Calculated properties

HSE06 run on Ta4Si3P (#166) finished: density of states within about 0.2 eV of the Fermi level = 0.266 states/eV per atom
EAM (force field) run on ZrTa2Fe3 (#123) finished: volume = 14.4 Å³/atom
SevenNet-l3i5 (machine-learned potential) run on Rb2TaBr6 (#225) finished: volume = 36.0 Å³/atom
PET-OMat-S (machine-learned potential) run on BaSi7P10 (P1) finished: lowest optical phonon at the zone centre (negative if imaginary) = 49.50 cm⁻¹
r2SCAN run on SiSn (P63mc), +2% biaxial strain in the (0001) plane (remark: doubtful: the gap is so narrow that the bands may be crossed or inverted) finished: calculated band gap = 0.13 eV
r²SCAN+D3(BJ) run on C2H6Te2 (#19) finished: hole mass (harmonic mean over directions) = 1.141 m_e
vdW-DF-C09 run on Co2CrGaO6 (R3), -0.8% biaxial strain in the (0001) plane finished: largest spin moment on one atom = 2.422 μB
r2SCAN run on Hf2Co6C (#225) (remark: without LO-TO splitting) finished: highest zone-center phonon frequency = 636 cm-1
r2SCAN run on LiGe2 (R-3m), +1% uniaxial strain along [0001] finished: density of states within about 0.2 eV of the Fermi level = 0.331 states/eV per atom, mean Fermi velocity = 6.996 10⁵ m/s, energy relative to the unstrained cell = 0.226 meV/atom, uniaxial stress, positive in tension = 0.513 GPa
r2SCAN run on Ti4Co3 (#148) (remark: doubtful) finished: volume = 13.8 Å³/atom
vdW-DF-cx run on Ba2GeSe2S2 (P21/m), on the lattice of Ba2SiSe2S2 finished: calculated smallest direct gap = 1.964 eV
MACE-MPA-0 (machine-learned potential) run on NbVZr2Ti4As4 (#38) finished: formation energy = -0.76 eV/atom
PBEsol+DMFT run on Mo2VReTe8 (#44), under biaxial strain of -2% in the (010) plane finished: calculated band gap = 0.64 eV
mBEEF run on LaPtO4 (P-1) finished: density of states within about 0.2 eV of the Fermi level = 0.566 states/eV per atom
MACE-MPA-0 (machine-learned potential) run on Ti8AgAuIn6 (#139) finished: formation energy = -0.16 eV/atom
HSE06 run on YInTi2O7 (Imma) finished: mean electron effective mass = 0.42 m_e
r2SCAN run on Re3Si (#225) finished: bulk modulus = 337 GPa
r²SCAN-L run on FeCo8 (#139), ε_[100] = +2%, uniaxial finished: density of states within about 0.2 eV of the Fermi level = 0.948 states/eV per atom, spin polarisation near the Fermi level = -71.62 %, largest spin moment on one atom = 2.656 μB
HISS run on Np3Te4 (#220) finished: largest spin moment on one atom = 3.934 μB
HSE12s run on Sc2ZrPd (#123), under biaxial strain of +1% in the (001) plane finished: calculated band gap = 0.00 eV
GW (G0W0 from r²SCAN) run on KPH (P1) finished: calculated smallest direct gap = 3.768 eV
SevenNet-l3i5 (machine-learned potential) run on fcc titanium finished: volume = 17.3 Å³/atom; vs experiment: Ti (P63/mmc): volume 17.66 Å³/atom (diffraction)
MACE-MPA-0 (machine-learned potential) run on NaTlO (#59) (remark: doubtful: it relaxed to a cell whose proportions differ from the given one's by over 8%) finished: bulk modulus = 17 GPa
HSE06 run on AlGa5N5As (P3m1), at 6 GPa finished: calculated band gap = 0.00 eV